crystal, symmetry, theory, incompressibility [GPa], measured
C1 Hf2 N1, P4/mmm, r2SCAN meta-GGA, 266, -
aluminum nitride, F-43m, revPBE, 188, "AlN (wurtzite, P63mc): bulk modulus 208 GPa (powder, high-pressure XRD)"
zinc silicon nitride, R3m, DFT (PBEsol), 186, -
Ge1 Pd2 Si1, Pmn2_1, SevenNet-l3i5 (machine-learned potential), 136, -
Sn2GeSeTe2, P3m1, PET-MAD-S 1.6 (machine-learned potential), 28, -
cubic barium zirconate, Pm-3m, rigid-ion Morse (force field), 180, -
Lu1 O1 Rb1 S1, R3m, DFT (PBE), 58, -
zinc metastannate, C2/m, DFT (PBE), 74, -
L12 AgAu3, Pm-3m, RPBE, 100, -
In4 P1 Sb3, P-43m, DFT (PBE), 41, -
Cl2 H4 Li1 Na1 O2, Cmcm, SevenNet-0 (machine-learned potential), 20, -
In4AsP2N, P-42m, GFN1-xTB (tight binding), 64, -
Hf1 O8 W1 Zr2, P-4m2, PET-OMat-S (machine-learned potential), 186, -
Ba1 C4 N4 S4 Sr1, C2, DFT (PBEsol), 22, -
Hf1 Mo1 N4 W2, Pm, PET-OMat-S (machine-learned potential), 334, -
Ge1 O6 Ti2, C2, SevenNet-l3i5+D3(BJ) (machine-learned potential), 15, -